Calculated properties

* karrooite (magnesium dititanate): rev-vdW-DF2 a-axis lattice constant 3.737 angstrom, unit-cell edge length b 9.758 angstrom, unit-cell edge length c 10.056 angstrom; vs lab value: a = 3.745, b = 9.728, c = 9.99 Å (diffraction, on the paper's own axes)
* AlNb$_2$C MAX phase: r²SCAN+D4 longitudinal sound speed c$_l$ 7.37 km/s, v$_T$ 4.34 km/s, characteristic Debye temperature Θ 586 K; vs lab value: longitudinal speed of sound 7165 m/s (211 MAX phase), transverse speed of sound 4.306 km/s (polycrystal, ultrasonic speeds of sound), Debye temperature 577 K (211 MAX phase, from elastic constants)
* Hg$_3$AsS$_4$Br (P6$_3$mc): PBEsol average volume per atom 24.8 Å^3/atom
* lead copper oxide (PbCu$_2$O$_2$) (C2/c): r²SCAN+rVV10 crystal cohesive energy 4.22 eV atom⁻¹
* NiO (nickel oxide) (Fm$\bar{3}$m): AM05 Γ-point TO mode frequency 348 cm-1; vs lab value: zone-centre TO phonon 401 cm⁻¹ (298 K, infrared absorption)
* c-boron arsenide: HSE06 calculated bandgap 1.82 eV; vs lab value: band gap 1.81 eV (cubic)
* calcium tantalum oxide (CaTa$_4$O$_{11}$) (P6$_3$22): PBEsol a-axis lattice constant 6.205 angstrom, unit-cell edge length c 12.302 angstrom; vs lab value: a = 6.23, c = 12.22 Å (calciotantite)
* siderite (iron carbonate) (R$\bar{3}$c): PBE polycrystalline shear modulus G 41.6 GPa, polycrystalline elastic modulus E 110 GPa, Poisson's ratio (polycrystalline average) 0.329, elastic tensor component C$_{11}$ 205 GPa, elastic tensor component C$_{12}$ 99.3 GPa, elastic tensor component C$_{13}$ 67.9 GPa; vs lab value: shear modulus 51 GPa (siderite), Poisson's ratio 0.32 (siderite, isotropic polycrystalline average), C11 229 GPa (by Brillouin spectroscopy), C12 112 GPa (by Brillouin spectroscopy), C13 75 GPa (by Brillouin spectroscopy); FeCO3 (siderite, R-3c): Young's modulus 125 GPa (film, 298 K, average, polycrystalline corrosion scale grown on carbon steel, Vickers micro-indentation)
* ytterbium silver germanide (YbAgGe) (P$\bar{6}$2m): vdW-DF-cx a-axis lattice constant 7.017 angstrom, unit-cell edge length c 4.214 angstrom; vs lab value: a = 7.05, c = 4.14 Å (hexagonal ZrNiAl-type, 300 K, diffraction)
* cubic barium stannate (Pm$\bar{3}$m): PBEsol, Reuss's bound at 300 K, on the crystal relaxed again in that bulk elastic modulus 143 GPa; vs lab value: bulk modulus 176 GPa (cubic perovskite, powder, 300 K, high-pressure synchrotron x-ray diffraction)
* lanthanum hafnate pyrochlore: r²SCAN0 a-axis lattice constant 10.739 angstrom; vs lab value: a = 10.77 Å (pyrochlore)
* RbH2PO4 (I-42d): PBE a-axis lattice constant 7.717 angstrom, unit-cell edge length c 7.388 angstrom; vs lab value: a = 7.58, c = 7.28 Å (H2_2 (KH2PO4 type))
* KYTe$_2$O$_6$ (Pnma): r²SCANh formation energy per atom -2.03 eV atom⁻¹
* yttrium iron boride (Y$_2$Fe$_{14}$B) (P4$_2$/mnm): r²SCAN0 average volume per atom 14.2 Å^3/atom; vs lab value: volume 13.54 Å³/atom (diffraction)
* defect chalcopyrite cadmium indium telluride, based on the r²SCAN-rVV10 crystal structure: r²SCANh calculated bandgap 1.82 eV; vs lab value: band gap 1.15 eV (indirect)
* rhombohedral bismuth ferrite: HSE06+D3 calculated bandgap 3.45 eV
* rutile ruthenium dioxide: HSE06+D3 a-axis lattice constant 4.473 angstrom, unit-cell edge length c 3.087 angstrom; vs lab value: a = 4.491, c = 3.106 Å (tetragonal, 298 K)
* monoclinic copper germanium sulfide, with r2SCAN cell and atomic positions: an optimally tuned hybrid with spin-orbit coupling calculated E$_g$ (direct) 1.16 eV; vs lab value: band gap 1.59 eV (exciton photoluminescence)
* B33 PtHf (Cmcm): vdW-DF2 a-axis lattice constant 3.525 angstrom, unit-cell edge length b 10.594 angstrom, unit-cell edge length c 4.365 angstrom
* LuCd$_4$O$_{10}$B$_3$ (Cm): BLYP a-axis lattice constant 8.095 angstrom, unit-cell edge length b 16.118 angstrom, unit-cell edge length c 3.530 angstrom, unit-cell angle β 100.36 °
* paraelectric antimony sulfoiodide (Pnma), based on the r²SCAN-rVV10 crystal structure: G0W0 from r²SCAN calculated E$_g$ (direct) 2.60 eV; vs lab value: smallest direct gap 1.88 eV (paraelectric, along c, 298 K, E parallel to c, absorption edge)
* PbVO$_5$SeF (Pbca), with r2SCAN cell and atomic positions: PBEsol+DMFT at 600 K, paramagnetic calculated bandgap 2.70 eV; vs lab value: PbVO5SeF (orthorhombic): band gap 2.69 eV
* EuTiO3 (Pm-3m): vdW-DF2 calculated bandgap 0.00 eV
* tarapacaite (potassium chromate): r²SCAN+D3 formation energy per atom -2.18 eV atom⁻¹; vs lab value: formation enthalpy -1403.7 kJ/mol (298 K)
* double perovskite WCaSr$_2$O$_6$ (P2$_1$/c): vdW-DF2 a-axis lattice constant 5.876 angstrom, unit-cell edge length b 6.000 angstrom, unit-cell edge length c 10.226 angstrom, unit-cell angle β 125.18 °; vs lab value: a = 5.77, b = 5.854 Å (powder X-ray diffraction, on the paper's own axes)
* beta-iron monoboride: PBE polycrystalline shear modulus G 142 GPa, polycrystalline elastic modulus E 365 GPa, Poisson's ratio (polycrystalline average) 0.290, elastic tensor component C$_{11}$ 379 GPa, elastic tensor component C$_{12}$ 247 GPa, elastic tensor component C$_{13}$ 189 GPa; vs lab value: Young's modulus 343 GPa (298 K), Poisson's ratio 0.15
* Ti4Ni2O (Fd-3m): PBE bulk elastic modulus 171 GPa
* Ni$_3$V$_2$O$_8$ (nickel orthovanadate) (Cmce): vdW-DF3-opt2 spin moment at the Ni site 1.44 μ_B; vs lab value: ordered moment 2.4 μB (single crystal, for Ni, 0.1 K, single-crystal neutron diffraction)
* cubic rubidium borohydride (F$\bar{4}$3m): vdW-DF-cx average volume per atom 13.8 Å^3/atom
* terbium iron garnet (Tb$_3$Fe$_5$O$_{12}$): HSEsol formation energy per atom -2.59 eV atom⁻¹
* BaMnF$_4$ (barium manganese fluoride) (Cmc2$_1$): BEEF-vdW calculated bandgap 3.14 eV
* carlinite (thallium(I) sulfide), based on the r²SCAN-rVV10 crystal structure: HSE06 calculated E$_g$ (direct) 1.50 eV; vs lab value: band gap 1.12 eV (anti-CdI2-type superstructure, optical absorption)